Computed values

We ran GGA-PBEsol on wurtzite cadmium sulphide [P6_3mc, #186] (remark: doubtful) and found that its static dielectric constant κ is 10. Experimentally, it has a static permittivity of 9.53 (compressional-mode transducer orientation).
We ran DFT-LDA on CdZnSeTe [R3m] and found that its lattice parameter a is 4.218 Å, its cell length c is 21.05 Å, its density is 5.905 g/cm³, its mean nearest-neighbour (NN) spacing is 2.554 Å and its min. internuclear distance is 2.522 Å.
We ran PBE0@PBE on the (110) face of HfSnO4 [I4_1/amd, #141] (slab thickness = 9.6 Å) and found that its calculated bandgap energy is 4.3 eV.
When CsCl-type LiMg is calculated with GGA-PBEsol (remark: doubtful), the volume per atom is 20 Å³/atom.
We ran GGA-PBEsol on Ga2AlP2Sb [P3m1, #156] and found that its lattice parameter a is 4.010 Å and its cell length c is 9.840 Å.
When Ga3PAsSb [Imm2, #44] is calculated with HSE06@PBE, the calculated direct gap E_g,dir is 0.766 eV.
When TiSi2O6 [C2] is calculated with GGA-PBE, the mean electronic dielectric constant ε_∞ is 2.828 and the isotropically averaged refractive index n(λ → ∞) is 1.682.
We ran BLYP on the (100) face of KHg2 [Imma, #74] (slab thickness = 10.2 Å) (remark: doubtful: it includes the strain energy of another functional's geometry) and found that its specific surface energy is 0.1 J/m2.
We ran DFT-LDA on Li8SiGeO8 [Amm2, #38] (remark: doubtful) and found that its directionally averaged hole effective mass (harmonic mean) is 2.981 m_e.
We ran GGA-PBEsol on a Hf atom occupying a Ti lattice site in B11 TiAg [P4/nmm, #129] (12.5% Hf-doped) and found that its density of states N(E) averaged over approximately E_F ± 0.4 eV is 0.559 states/eV per atom.
We ran HSE06@PBE on the (111) face of cubic barium fluoride (slab thickness = 10.8 Å) and found that its calculated direct gap E_g,dir is 8.045 eV. Experimentally, bulk BaF2 (Fm-3m) has a smallest direct gap of 11.0 eV (far-UV reflectance).
When the (100) face of ZrPtSi2 [Pmn2_1, #31] (slab thickness = 8.1 Å) is calculated with DFT-LDA, the work function Φ is 4.4 eV.
We ran GGA-PBE on the (010) face of Cu3In2AlO6 [C2/m, #12] (slab thickness = 14.4 Å) and found that its E_vac − E_CBM is 3.9 eV.
We ran GGA-PBE on the (110) face of zincblende gadolinium monoxide (slab thickness = 5.7 Å) (remark: not the ground state) and found that its largest atomic spin magnetic moment is 6.746 Bohr magnetons.
We ran WC on InBPSb [P3m1, #156] (remark: doubtful: the gap is so narrow that the bands may be inverted) and found that its effective mass of electrons is 0.26 m_e.
We ran PET-OMAD-S (machine-learned potential) on ordered TaAs0.5P0.5 [Imm2, #44] and found that its frequency of the lowest Γ-point optical mode (negative values denote imaginary frequencies) is 125.4 cm-1.
We ran GGA-PBEsol on the (100) surface of Ni4As3Bi [Imm2] (3.7 Å film) and found that its work function Φ is 4.5 eV.
We ran GGA-PBE on a neutral P monovacancy in antifluorite dirhodium phosphide (periodic cell with 24 atoms) and found that its mean outward NN displacement Δr around the defect is 0.027 Å and its max. displacement of host atoms is 0.027 Å.
When Sn2Si6Ge3C5 [Imm2, #44] is calculated with MACE-MPA-0 (machine-learned potential), the frequency of the highest optical mode at Γ in the computed cell is 597.6 cm-1 and the SnSi3Ge4–SnSi3C4 mixing energy (Amm2 endmembers as reference) is 308.4 meV atom⁻¹.
We ran PW91 on HfTiGe2Si2 [F222, #22] (remark: doubtful: it includes the strain energy of another functional's geometry) and found that its E_form is -0.4 eV per atom.
We ran GGA-PBEsol on a (110) film of potassium fluoride (roughly 11 Å in thickness, outermost K sites occupied by Ag) and found that its mean nearest-neighbour (NN) spacing is 2.473 Å, its thickness t measured between outermost atomic centres is 8.903 Å and its shortest interatomic distance between a substituted site and the remainder of the film is 2.359 Å.
When the (001) face of CoNiSi4 [C2/m, #12] (slab thickness = 19.3 Å) is calculated with DFT-LDA, the calculated bandgap energy is 0.0 eV.
When the (100) face of rutile-type silica (slab thickness = 10.6 Å) is calculated with HSE06@PBE, the calculated bandgap energy is 6.5 eV. As measured, bulk SiO2 (P42/mnm) has an optical gap of 8.75 eV (single crystal, 290 K, optical absorption threshold).
We ran PET-OMAD-S (machine-learned potential) on Nb2Cd3Sb4 [P-43m, #215] and found that its E_form is 0.2 eV per atom.